First-principles data

At the DFT-PBEsol level, LiSrAs [P4/nmm] (remark: doubtful) shows an orientationally averaged electronic relative permittivity εr,∞ of 9.629 and a zero-frequency electronic refractive index (directional average) of 3.103. At the DFT-PBEsol level, Ti4Pt4In2BiSb [I-4] (remark: doubtful) shows an orientationally averaged electronic relative permittivity εr,∞ of 22.09 and a zero-frequency electronic refractive index (directional average) of 4.699. At the GAM level, rutile GeO2 [P4_2/mnm] shows an orientationally averaged electronic relative permittivity εr,∞ of 4.131, a zero-frequency electronic refractive index (directional average) of 2.032 and a signed birefringence (nε − nω) of 0.074. Experimentally, it has an electronic permittivity of 4.1 (in the basal plane) and a refractive index of 2.05 (tetragonal, rutile). Experimentally, GeO2 (hexagonal, P3121) has a size of the birefringence of 0.04. At the DFT-r2SCAN level, BaSrLaTaO6 [R3] shows an orientationally averaged electronic relative permittivity εr,∞ of 4.196, a zero-frequency electronic refractive index (directional average) of 2.048 and a signed birefringence (nε − nω) of -0.028. At the DFT-PBEsol level, AgMg2GaTe4 [I-42m] (remark: doubtful) shows an orientationally averaged electronic relative permittivity εr,∞ of 8.016, a lattice thermal conductivity (κxx + κyy + κzz)/3 at 300 K of 2.649 W/(m K), a κ_lat ⊥ c at 300 K of 2.735 W/(m K), a lattice thermal conductivity κL along c at 300 K of 2.475 W/(m K), an average lattice thermal conductivity of the isotopically pure crystal at 300 K of 2.679 W/(m K) and a zero-frequency electronic refractive index (directional average) of 2.831. According to DFT-r2SCAN, Fr2Na2TeSe [Imma] has an orientationally averaged electronic relative permittivity εr,∞ of 4.086 and a zero-frequency electronic refractive index (directional average) of 2.021. At the DFT-PBEsol level, Mg5ZnTe3Se3 [R3] shows an orientationally averaged electronic relative permittivity εr,∞ of 5.664, a zero-frequency electronic refractive index (directional average) of 2.380 and a signed birefringence (nε − nω) of 0.019. At the DFT-PBEsol level, InGaSe3 [Cc] (remark: doubtful) shows an orientationally averaged electronic relative permittivity εr,∞ of 8.678 and a zero-frequency electronic refractive index (directional average) of 2.946. At the DFT-r2SCAN level, YSc2Al2N5 [Cm] shows an orientationally averaged electronic relative permittivity εr,∞ of 7.594 and a zero-frequency electronic refractive index (directional average) of 2.756. At the r2SCAN+D3(BJ)-ATM level, Sr3CaS3O [Amm2] shows an orientationally averaged electronic relative permittivity εr,∞ of 4.203 and a zero-frequency electronic refractive index (directional average) of 2.050. According to DFT-PBEsol, Cd2BeZnS2Se2 [Pm] has an orientationally averaged electronic relative permittivity εr,∞ of 6.509 and a zero-frequency electronic refractive index (directional average) of 2.551. At the DFT-PBEsol level, Ba2AgCuTe2F2 [P-4m2] (at 4 GPa) (remark: doubtful) shows an orientationally averaged electronic relative permittivity εr,∞ of 7.047 and a zero-frequency electronic refractive index (directional average) of 2.655. According to DFT-PBEsol, Zn2Cd5Te7 [Imm2] (remark: doubtful) has an orientationally averaged electronic relative permittivity εr,∞ of 9.098 and a zero-frequency electronic refractive index (directional average) of 3.016. According to r2SCAN+D4, zinc-blende ZnS [F-43m] has an orientationally averaged electronic relative permittivity εr,∞ of 5.432, a zero-frequency electronic refractive index (directional average) of 2.331 and a signed birefringence (nε − nω) of 0.000. Experimentally, ZnS (F-43m) has an electronic permittivity of 5 (zincblende) and a refractive index of 2.368 (β, cubic, single crystal, at 589 nm). Experimentally, ZnS (wurtzite, P63mc) has a size of the birefringence of 0.004 (single crystal, at 1400 nm). At the DFT-PBEsol level, CdSnGeZnO4 [Pm] (remark: doubtful) shows an orientationally averaged electronic relative permittivity εr,∞ of 10.64 and a zero-frequency electronic refractive index (directional average) of 3.262. According to GAM, Cs5AgO2Te [P4/mmm] (remark: doubtful) has an orientationally averaged electronic relative permittivity εr,∞ of 3.727 and a zero-frequency electronic refractive index (directional average) of 1.931.